DFT results

At the DFT (PBE) level, bcc Rb (at 6 GPa) shows a calculated band-gap energy of 0.00 eV. In the lab, Rb (Im-3m) at ambient pressure shows a band gap of 0 eV (a metal, no gap).

According to hybrid DFT (HSE06), ScGaN2 (P3m1, #156) (-1.5% biaxial strain in the (0001) plane) has a calculated band-gap energy of 3.67 eV.

At the vdW-DF-C09 level, TiCd (P4/nmm, #129) (+2% biaxial strain in the (001) plane) shows a calculated band-gap energy of 0.00 eV.

At the DFT (PBEsol) level, MgZn2S3 (I-4m2) shows a calculated band-gap energy of 2.39 eV.